AM05 run on monoclinic ordered GaP0.8As0.2 in Cm (remark: doubtful) finished: effective mass of electrons = 0.18 m₀
PBE run on Au2SiP2 in Cmcm finished: cell volume per atom = 20.0 Å3/atom
HSE06 run on rutile MnF2 in P42/mnm finished: calculated VBM–CBM gap = 4.86 eV [experiment: band gap = 9.0 eV (rutile)]
EAM (force field) run on tetragonal Al2Mo in P4/mmm finished: cell volume per atom = 22.0 Å3/atom
PBEsol run on orthorhombic ordered FeSe0.5Te0.5 in Pmmn, -1.6% [001] uniaxial strain finished: density of states within about 0.2 eV of the Fermi energy = 0.986 states/eV per atom, spin polarization P close to the Fermi level = -19.25 %, maximum atom-resolved spin moment = 1.548 Bohr magnetons, E_strained − E_unstrained = 1.645 meV atom⁻¹, σ_uniaxial (tensile > 0) = -2.048 GPa
PBE run on tetragonal BaTiO3 in P4mm, +1% (001) biaxial strain finished: minimum optical phonon frequency ω_min at the Γ point (imaginary modes negative) = -193.5 cm-1
WC run on SiSe2 in P42/mnm finished: cell volume per atom = 21.0 Å3/atom [experiment: SiSe2 (Ibam): volume = 28.25 Å³/atom (diffraction)]
PBEsol run on orthorhombic tridymite (SiO2) in C222_1 finished: cell parameter a = 5.002 Å, lattice parameter b = 8.875 Å, unit-cell parameter c = 8.319 Å, density = 2.161 g/cc, mean nearest-neighbour distance = 1.615 Å, shortest Si–X distance (X any atom) = 1.610 Å [experiment: a = 5.034, b = 8.755, c = 8.212 Å (diffraction, on the paper's own axes), density = 2.26 g/cm³ (α-tridymite, natural mineral)]
WC run on Sb2SeTe2, sheet, +4.8% biaxial strain in its plane finished: ionisation energy = 5.36 eV
LDA run on tetragonal ZrOS in P-4m2 (remark: doubtful: it includes the strain energy of another functional's geometry) finished: formation energy = -2.24 eV per atom
PBE run on rhombohedral NaInO2 in R-3m (remark: without LO-TO splitting) finished: highest phonon wavenumber at q = 0 (without LO–TO splitting) = 518 cm-1
MACE-MPA-0 (machine-learned potential) run on monoclinic Hf2TiNiSi4 in Pm finished: cell volume per atom = 15.2 Å3/atom
PBE+U run on orthorhombic PbVGe2O7 in Ama2 finished: cell parameter a = 7.437 Å, lattice parameter b = 15.72 Å, unit-cell parameter c = 5.519 Å
GFN1-xTB (tight binding) run on InGa2AlAs4 in R3m finished: cell volume per atom = 23.9 Å3/atom
r2SCAN run on monoclinic Ag3CuNi2Sn2 in Pm, -1% [001] uniaxial strain (remark: doubtful: the average over energy may be far from the value at the Fermi level itself, and can even change the other way) finished: density of states within about 0.2 eV of the Fermi energy = 0.409 states/eV per atom
PET-OMAD-S (machine-learned potential) run on orthorhombic AuAg2Bi2 in Cmce, -1.2% (100) biaxial strain finished: E_strained − E_unstrained = 2.587 meV atom⁻¹, average in-plane stress (σ_xx + σ_yy)/2 (tensile > 0) = -1.632 GPa